double perovskite Cs2NaLaCl6: theory against experiment

Formation energy
- calculated, PBEsol+D3(BJ): -2.447 eV/atom
- calculated, SevenNet-l3i5+D3(BJ) (machine-learned potential): -2.309 eV/atom
- calculated, HSE06: -2.319 eV/atom
- calculated, PET-MAD-S 1.6 (machine-learned potential): -2.489 eV/atom
- calculated, PET-OMAD-S (machine-learned potential): -2.016 eV/atom
- calculated, r2SCAN+rVV10: -2.529 eV/atom
- calculated, RPBE: -2.412 eV/atom
- calculated, PBE: -2.209 eV/atom
- calculated, r²SCAN: -2.47 eV/atom
- calculated, r2SCAN0: -2.524 eV/atom
- calculated, PBEsol: -2.186 eV/atom
- measured: -2391 kJ/mol, or -2.478 eV/atom (formation enthalpy, ideal cryolite (elpasolite), cubic, single crystal, 298 K, solution calorimetry with thermochemical cycle)

Lattice constant a
- calculated, PBEsol: 10.91 Å
- calculated, PBE: 11.15 Å
- calculated, r²SCAN: 10.98 Å
- measured: 10.992 Å (elpasolite (cubic K2NaAlF6 type), powder X-ray diffraction)